At the GFN1-xTB (tight binding) level, IrRu7 (Fm-3m) (+1.5% shear strain between [110] and [001]) shows an E(ε) − E(0) of 1.839 meV/atom and a shear component of the stress tensor of 2.852 GPa.
According to r²SCAN, HfMgRh4Zn2 (P4/mmm) has a volume of 14.5 Å3/atom.
According to HSE12, CoCu2Sn4 (C2/m) has a density of electronic states g(E) within roughly 0.2 eV on either side of the Fermi level of 0.238 states/eV per atom.
According to r²SCAN, MoRh4Ti5 (P4/mmm) has a volume of 14.9 Å3/atom.
At the PBEsol level, LaMnAl6 (P4/mmm) (spins alternating (110) planes) shows a density of electronic states g(E) within roughly 0.4 eV on either side of the Fermi level of 0.575 states/eV per atom, a max. atomic spin moment ms of 1.958 μB and an energy relative to the FM-initialized state of 56.60 meV per Mn atom.
According to PBEsol, CGe3Pb2Si2 (Cmm2) (in the unit cell of Sn2Si2CGe3) has a density of electronic states g(E) within roughly 0.2 eV on either side of the Fermi level of 0.272 states/eV per atom.
According to r²SCAN, CaIr2O6Sr (C2/m) has a density of electronic states g(E) within roughly 0.4 eV on either side of the Fermi level of 0.317 states/eV per atom, an electron spin polarization in an energy window around EF of -32.82 %, a VRH shear modulus G of 81.41 GPa, an E_Hill of 211.3 GPa, a max. atomic spin moment ms of 0.502 μB and a polycrystalline Poisson's ratio ν (Hill average) of 0.298.
At the SCAN+rVV10 level, Al3HgIr4 (P4/mmm) shows an E_form of -0.60 eV atom⁻¹.
At the r²SCAN level, 2H delafossite AgInO2 shows a volume of 14.8 Å3/atom. Measurements on AgInO2 (R-3m) find a volume of 14.63 Å³/atom (diffraction).
According to r²SCAN, ordered Mg0.5Zn0.5S (P1) (ordered variant in P1) has a volume of 21.0 Å3/atom.
According to HSE06, AlCa2Zn7 (P-4m2) has an E_form of -0.21 eV atom⁻¹.
At the SCAN level, Au5Mn (Pmmn) (treated as non-magnetic) shows a spectral reflectance at 589 nm of 67.62 %, a refractive index at 589 nm of 3.023, an optical constant k at λ = 589 nm of 4.601, a refractive index at 193 nm of 1.406 and an optical constant k at λ = 193 nm of 1.626.
According to r²SCAN, BiCd2O6Sb (R-3) has a strong optical absorption onset E_onset at 10 μm⁻¹ of 3.101 eV, a spectral reflectance at 589 nm of 16.84 %, a refractive index at 589 nm of 2.392, an optical constant k at λ = 589 nm of 0.000, a refractive index at 193 nm of 2.052 and an optical constant k at λ = 193 nm of 1.118.
At the PBEsol level, S6Sc5 (C2/m) shows an E_form of -2.07 eV atom⁻¹.
At the PET-OMat-S (machine-learned potential) level, Pt3V2Zn (P4/mmm) shows an E_form of -0.57 eV atom⁻¹.
According to SevenNet-l3i5 (machine-learned potential), CaGaPb (P63/mmc) has an E_form of -0.37 eV atom⁻¹.
According to PBEsol, AlAu10InMn2 (I4/mmm) (treated as non-magnetic) has a volume of 17.6 Å3/atom.
According to r²SCAN, CaCl6Li2Pb (R3) (-3% [0001] uniaxial strain) has an E(ε) − E(0) of 1.935 meV/atom and a uniaxial stress (tension positive) of -0.782 GPa.
At the PBEsol level, cubic MgO4Ti2 ((111)-plane biaxial strain: -2.4%) shows a volume of 10.4 Å3/atom.
At the r²SCAN level, O4Pb3 (Pbam) shows an average electron effective mass of 0.55 m_0.
According to r²SCAN, C4H12Cl2CoN20 (P4nc) (at p = 16 GPa) has a minimum optical phonon frequency ω_min at the Γ point (imaginary modes negative) of 65.98 cm^-1.
At the r²SCAN level, Pt6Cu8SnPb (P-1) (-1% biaxial strain in the (001) plane) shows a unit-cell edge length a of 4.632 Å, a lattice parameter b of 7.118 Å, a c lattice constant of 7.347 Å, a crystallographic density Dx of 14.64 g cm⁻³, a mean nearest-neighbor separation of 2.614 Å and a distance from platinum to the closest atom in its first coordination shell of 2.558 Å.
At the PET-OMAD-S+D3(BJ) (machine-learned potential) level, ordered Al0.5Ga0.5Te (Cm) shows a volume of 28.4 Å3/atom.
According to RPA@r2SCAN, FGaS (Amm2) has an E_form of -1.46 eV atom⁻¹.